Simulation summary

WSSe (space group R3m), sheet, 3 layers by PBE+D3(BJ) → average nearest-neighbour interatomic distance 2.453 Å, z_max − z_min of the atomic positions 15.67 Å, mean interlayer d-spacing 6.202 Å
lead tin oxide PbSn₂O₃ (space group P2₁/m, monoclinic) by DFT (r2SCAN) → DOS within ~0.4 eV of EF 0.021 states/eV per atom
potassium mercury phosphide K₄HgP₂ (space group R3̄m, rhombohedral), Ba at the K position (9-fold site), 25% Ba doping, +0.8% biaxial strain in the (0001) plane by LAK (remark: doubtful: the moment doesn't fit the electron count, so bands are partly filled on this k-mesh) → total spin magnetic moment of the cell 0.761 Bohr magnetons, largest atomic spin magnetic moment 0.055 Bohr magnetons
intermetallic CoFe (space group Cmmm, orthorhombic), (010) face, 10.0 Å thin film by DFT-PBE → net magnetic moment μ 2.17 Bohr magnetons per atom
GeMg₂S₈SiZn₂ (space group C2/m, monoclinic), In at the Zn position, 1 out of 4 by DFT (r2SCAN) → lattice constant a 12.62 Å, cell length b 7.298 Å, lattice constant c 7.242 Å, average bond length at the dopant site (6 nearest neighbors) 2.586 Å, relative change in volume per atom 2.267 %
CuPt-ordered GaP₀.₅As₀.₅ by PW91 → calculated maximum gap around the Fermi energy 1.110 eV, calculated HOMO-LUMO energy gap ΔEHL 1.110 eV; vs observed: GaP0.5As0.5 (alloy, F-43m): band gap = 2.0 eV (300 K)
CuPt-ordered GaAs₀.₅Sb₀.₅ (space group R3m, rhombohedral), neutral H interstitial, relative to the pure elements, supercell of 28 atoms by DFT-PBE → defect formation enthalpy ΔHf 1.21 eV
hafnium tin oxide HfSnO₄ (space group Cmmm, orthorhombic), neutral vacancy on the Sn sublattice, biaxial ε∥ = +1.6% on (100) ≡ {110}_tet, 24 atoms/cell, μi from the pure elements by DFT (LDA) (remark: doubtful: it includes the strain energy of another functional's geometry) → defect formation enthalpy ΔHf 12.29 eV